NbSiC (space group P4/nmm) by r2SCAN => density 6.191 g/cm³, nearest-neighbor distance averaged over all atoms 1.962 Å, cell parameter a 3.258 Å, c-axis length 6.722 Å, average first-shell bond length around the Si site 1.868 Å
Ti2CAs (space group R-3m) by PBEsol => density 5.794 g/cm³, nearest-neighbor distance averaged over all atoms 2.266 Å, cell parameter a 3.177 Å, c-axis length 17.97 Å, average distance from the As site to its 6 nearest neighbors 2.628 Å
RbLaS2 (space group R-3m) by PBEsol => density 4.023 g/cm³, nearest-neighbor distance averaged over all atoms 3.003 Å, cell parameter a 4.269 Å, c-axis length 22.64 Å, average distance from the Rb site to its 6 nearest neighbors 3.350 Å [experiment: a = 4.292, c = 22.89 Å (Guinier powder diffraction)]
D022 HfAl₃ (space group I4/mmm) by PBEsol => density 6.370 g/cm³, nearest-neighbor distance averaged over all atoms 2.768 Å, cell parameter a 3.914 Å, c-axis length 8.828 Å, average distance from the Hf site to its 12 nearest neighbors 2.889 Å [experiment: a = 3.893, c = 8.925 Å (D022)]